Crystal  Symmetry  measured  Functional  Cell volume per atom [Å³/atom]
strontia (SrO)  #186  SrO (Fm-3m): volume 14.99 Å³/atom (diffraction)  GGA-PBEsol  21
sodium tetrahydrogallate (NaGaH4)  #63  volume 13.32 Å³/atom (diffraction)  GAM  14